Simulation summary

rocksalt cesium fluoride [Fm-3m, no. 225] / r²SCAN / average volume per atom: 27.2 Å³ per atom; vs lab value: volume 27.11 Å³/atom (diffraction)
alpha-BaZn2As2 [Pnma] / GGA-PBE / average volume per atom: 23.7 Å³ per atom; vs lab value: volume 23.19 Å³/atom (diffraction)
Sc₃Pd₂Pt₄Ga₃ [P-3m1, no. 164], spin polarisation off / GGA-PBE / average volume per atom: 16.4 Å³ per atom
CaMnGe [P4/nmm, no. 129] / r2SCAN+rVV10 / average volume per atom: 21.1 Å³ per atom; vs lab value: volume 21.68 Å³/atom (diffraction)
scandium tantalate [Pc, no. 7] / r²SCAN / average volume per atom: 10.8 Å³ per atom
SrAgSeF [P4/nmm, no. 129] / HSE06 / average volume per atom: 20.4 Å³ per atom
Sr2BC2N2(CN) [Cm] / r²SCAN / average volume per atom: 16.7 Å³ per atom
ordered CdTe₀.₅Se₀.₅ [R3m, no. 160] / r2SCAN+rVV10 / average volume per atom: 31.4 Å³ per atom
TaNb2S6 [P-31m] / GGA-PBE / average volume per atom: 22.2 Å³ per atom
RaVHO2 [Cmcm] / r2SCAN+U+rVV10 / average volume per atom: 13.6 Å³ per atom
LuBN2 [R-3c] / r2SCAN+rVV10 / average volume per atom: 10.4 Å³ per atom
Ag₃FeCl₆ [P-31m, no. 162] / r2SCAN+rVV10 / average volume per atom: 21.2 Å³ per atom
FeSnF₆ [P-1, no. 2] / r2SCAN+U / average volume per atom: 13.8 Å³ per atom; vs lab value: FeSnF6 (R-3): volume 14.09 Å³/atom (diffraction)
BaMg₅Sb₄ [Pmmn, no. 59], spin polarisation off / r2SCAN+rVV10 / average volume per atom: 29.8 Å³ per atom
CsAgNpS₃ [Cmcm, no. 63] / r²SCAN / average volume per atom: 27.9 Å³ per atom; vs lab value: volume 26.86 Å³/atom (100 K, diffraction)
K₂NiC₂ [P-3m1, no. 164] / r²SCAN / average volume per atom: 22.3 Å³ per atom
K2Ga3Te4 [R-3m] / r2SCAN+rVV10 / average volume per atom: 33.7 Å³ per atom
cesium tetraiodomercurate [P2₁/m, no. 11] / r²SCAN / average volume per atom: 50.5 Å³ per atom; vs lab value: Cs2HgI4 (P21): volume 50.80 Å³/atom (diffraction)
TiNb₂InB₄ [P-6m2, no. 187] / GGA-PBE / average volume per atom: 11.7 Å³ per atom
lithium beryllium phosphate [Cc, no. 9] / HSE06 / average volume per atom: 10.0 Å³ per atom
PdIF [Pca21] / r2SCAN+rVV10 / average volume per atom: 20.7 Å³ per atom
Sr₃FeMoO₇ [I4mm, no. 107] / r²SCAN / average volume per atom: 13.4 Å³ per atom
CsCuZn2Se3 [P2221] / r²SCAN / average volume per atom: 25.6 Å³ per atom
MnH(NH2) [Pma2] / r2SCAN+rVV10 / average volume per atom: 9.1 Å³ per atom